Computed values

According to r²SCAN, Mn$_{4}$Al$_{11}$ (P$\bar{1}$, #2) (ISPIN = 1) has an E$_{form}$ of -0.2 eV per atom. In experiments on Mn4Al11 (P-1), the formation enthalpy is -318.1 kJ/mol, or -0.2198 eV/atom.